1. SrMg$_{4}$O$_{5}$ [#12], +4.5% biaxial strain in the (001) plane: HSE06+BSE refractive index n at 589 nm with electron-hole interaction 1.896
2. CsKMgPb [#40]: PET-OMAD-S (machine-learned potential) Debye temperature (elastic) 116.7 K
3. Li3SbS3 [R-3], -2% biaxial strain in the (0001) plane: MACE-MPA-0 (machine-learned potential) E$_{strain}$ 3.150 meV per atom, mean in-plane stress σ$_{∥}$ (positive = tensile) -1.261 GPa
4. Ba2Pd3SiZn4 [C222]: PET-OMat-S (machine-learned potential) formation enthalpy -0.41 eV/atom
5. Ca$_{2}$MnSbO$_{6}$ [#12]: hybrid DFT (HSE06) (remark: not the ground state) magnetic moment per atom 0.40 μ_B/atom
6. pyrite-type MnTe$_{2}$: SCAN+rVV10 volume per atom 27.6 Å³ per atom [expt.: volume = 27.89 Å³/atom (diffraction)]
7. Cu3Au-type Ni$_{3}$In, +3.6% shear strain between [110] and [001]: hybrid DFT (HSE06) magnetic moment per atom 0.35 μ_B/atom
8. NiAl7 [I4/mmm]: DFT (r2SCAN) (remark: doubtful) density of states within about 0.2 eV of the Fermi energy 0.302 states/eV per atom
9. La$_{2}$Fe$_{17}$B$_{3}$ [#166]: DFT (PBE) volume per atom 12.9 Å³ per atom
10. SnGe7C2 [I-4m2], +0.75% uniaxial strain along [100]: DFT (r2SCAN) unit cell dimension c 27.52 Å, mass density 5.631 g/cc, mean nearest-neighbour distance 2.258 Å, minimum distance from Ge to its nearest neighbors 2.125 Å, longest Ge–neighbour distance in the first coordination sphere 2.396 Å, mean lateral strain ε$_{lat}$ -0.251 %
11. TiS$_{2}$, atomically thin sheet, +2% biaxial strain in its plane: SevenNet-l3i5 (machine-learned potential) (remark: without LO-TO splitting) maximum zone-center phonon frequency (no LO-TO splitting) 373 1/cm
12. CrMnAs$_{2}$ [#31]: MACE-MPA-0 (machine-learned potential) VRH shear modulus G 66.34 GPa, Young's modulus E in the Hill approximation 147.6 GPa, Poisson's ratio (Voigt–Reuss–Hill average) 0.112, longitudinal wave velocity of the polycrystalline aggregate 4.641 km/s, aggregate shear-wave velocity V$_{S}$ 3.068 km/s, Debye temperature (elastic) 404.2 K
13. MgCePd$_{2}$P$_{2}$ [#164], on the lattice of MgCeNi2P2: DFT (r2SCAN) mean nearest-neighbour distance 2.456 Å, mean bond length between the Pd site and its 3 nearest neighbours 2.338 Å
14. AlB2-type MoB$_{2}$: rev-vdW-DF2 bulk modulus K 301 GPa [expt.: bulk modulus = 317 GPa (powder, synchrotron XRD in a diamond anvil cell to 32.1 GPa)]
15. Ni2PbGa2 [P63/mmc]: DFT (PBEsol) (remark: doubtful) VRH shear modulus G 39.64 GPa, Young's modulus E in the Hill approximation 106.1 GPa, Poisson's ratio (Voigt–Reuss–Hill average) 0.338, longitudinal wave velocity of the polycrystalline aggregate 4.144 km/s, aggregate shear-wave velocity V$_{S}$ 2.049 km/s, Debye temperature (elastic) 270.0 K
16. Ca$_{2}$HfTiO$_{6}$ [#87], at 6 GPa: hybrid DFT (HSE06) a-axis length 5.421 Å, unit cell dimension c 7.898 Å, mass density 5.760 g/cc, mean nearest-neighbour distance 2.038 Å, minimum distance from Ti to its nearest neighbors 1.926 Å, longest Ti–neighbour distance in the first coordination sphere 1.933 Å